First-principles data

GGA-PBE run on Nb2CN (P-6m2), superlattice period 2 + 2 finished: average volume per atom = 11 Å^3/atom
GGA-PBEsol run on KLaRu2O6 (P4/mmm) (remark: doubtful) finished: highest spin magnetic moment among all atomic sites = 0.189 μB
GGA-PBE run on A15 Nb3Ga finished: density of electronic states g(E) within roughly 0.4 eV on either side of the Fermi level = 1.253 states/eV per atom
GGA-PBEsol run on Pb3CdSe4 (R-3m) finished: direction-averaged hole mass m_h (harmonic mean) = 0.206 m0
PBE+D3(BJ) run on BiSbSe3, atomically thin sheet, bilayer, one layer rotated by 180°, Se directly above Sb (remark: doubtful) finished: E_vac − E_VBM = 5.3 eV
GGA-PBEsol run on Pt (I4/mmm) finished: average volume per atom = 15 Å^3/atom [lab value: Pt (Fm-3m): volume 15.09 Å³/atom (diffraction)]
r²SCAN+rVV10 run on PtSe2, atomically thin sheet, two monolayers in the same orientation, selenium above selenium finished: calculated E_g = 1.2 eV
SevenNet-l3i5 (machine-learned potential) run on Mg2LiAu (P-3m1), superlattice period 3 + 3 finished: shear modulus (VRH average) = 8.78 GPa, VRH-averaged elastic modulus E = 24.71 GPa, Hill-averaged Poisson ratio = 0.407, aggregate compressional wave velocity V_P = 3.159 km/s, S-wave velocity of the polycrystalline material = 1.251 km/s, θ_D from elastic constants = 159.0 K
GGA-PBEsol run on Li2CuAgF4 (P-6m2), superlattice period 1 + 1 finished: ρ = 5.400 g/cm^3, mean distance to the closest neighbouring atom = 2.085 angstrom, cell length a = 2.887 angstrom, cell parameter along the c axis = 11.13 angstrom, Ag–neighbour distance averaged over the 6 closest atoms = 2.486 angstrom, Cu–neighbour distance averaged over the 6 closest atoms = 2.238 angstrom
PBE+D3(BJ) run on InTe, atomically thin sheet, two monolayers in the same orientation, tellurium above tellurium finished: bilayer E_bind per unit area = 0.176 J/m2
SevenNet-l3i5+D3(BJ) (machine-learned potential) run on SnS2, atomically thin sheet finished: formation energy = -0.5 eV per atom
GGA-PBE run on B2NAs (R3m) finished: average volume per atom = 10 Å^3/atom
GGA-PBE run on ZnSnSe2 (Pm) (remark: doubtful: it includes the strain energy of another functional's geometry) finished: formation energy = -0.4 eV per atom
r²SCAN run on Cs2CdPbBr6 (P4/mmm), superlattice period 2 + 2 finished: average electron effective mass = 0.34 m0
rev-vdW-DF2 run on Th2SiGeTe2 (P4/mmm), 1 + 1 superlattice (remark: doubtful: it includes the strain energy of another functional's geometry) finished: formation energy = -1.0 eV per atom
GGA-PBEsol run on BaSrTi2O6 (Pmma), superlattice period 2 + 2 (remark: doubtful) finished: direction-averaged hole mass m_h (harmonic mean) = 1.120 m0
GGA-PBEsol run on NaTaO3 (Amm2) finished: average electron effective mass = 0.41 m0
r²SCAN+rVV10 run on MnFeW2Si4 (Pmc21), superlattice period 2 + 2 finished: density of electronic states g(E) within roughly 0.4 eV on either side of the Fermi level = 0.545 states/eV per atom, electron spin polarization in an energy window around E_F = -1.72 %, highest spin magnetic moment among all atomic sites = 2.352 μB
PBE+D3(BJ) run on CuI, sheet, two layers, turned 180°, I over a hollow finished: electron affinity (EA) = 2.8 eV
LAK run on SnPtS2SeTe (Pm), superlattice period 1 + 1 finished: direction-averaged hole mass m_h (harmonic mean) = 0.319 m0
HSE06@PBE run on KLiNb2O6 (R3) finished: calculated E_g = 4.6 eV
SevenNet-l3i5 (machine-learned potential) run on Gd2LaYO6 (P3m1), superlattice period 1 + 1 finished: formation energy = -3.4 eV per atom
r²SCAN run on BaAgBi (P63/mmc) finished: average volume per atom = 34 Å^3/atom [lab value: volume 32.39 Å³/atom (diffraction)]
PET-OMAD-S (machine-learned potential) run on ZnPb4 (Ccce) finished: formation energy = 0.1 eV per atom
GGA-PBE run on CoNiSi2Ge2 (P4/mmm), 2 + 2 superlattice (remark: doubtful: it includes the strain energy of another functional's geometry) finished: formation energy = -0.3 eV per atom
GGA-PBE run on FeMo (P4/mmm), superlattice period 3 + 3 finished: ρ = 9.181 g/cm^3, mean distance to the closest neighbouring atom = 2.592 angstrom, cell length a = 3.074 angstrom, cell parameter along the c axis = 8.719 angstrom, Mo–neighbour distance averaged over the 8 closest atoms = 2.662 angstrom, Fe–neighbour distance averaged over the 8 closest atoms = 2.569 angstrom [lab value: FeMo (P42/mnm): density 9 g/cm³]
SevenNet-0 (machine-learned potential) run on Bi2ScAlO6 (R3), superlattice period 2 + 2 finished: formation energy = -2.3 eV per atom
GGA-PBE run on ordered AlSe0.5S0.5, atomically thin sheet, two stacked monolayers, same orientation, selenium over hollow sites finished: calculated E_g = 1.7 eV
GGA-PBEsol run on HfTiTa2Nb2C6 (P3m1), superlattice period 2 + 2 finished: average volume per atom = 11 Å^3/atom
GGA-PBE run on ZrTiSiGe (P21), superlattice period 2 + 2 finished: average volume per atom = 17 Å^3/atom
BLYP run on Cu6PdRhN2 (P4/mmm), superlattice period 2 + 2 finished: average volume per atom = 12 Å^3/atom
LDA run on ordered LaBr1.5Cl1.5 (P-6), superlattice period 1 + 1 (remark: doubtful) finished: direction-averaged hole mass m_h (harmonic mean) = 1.020 m0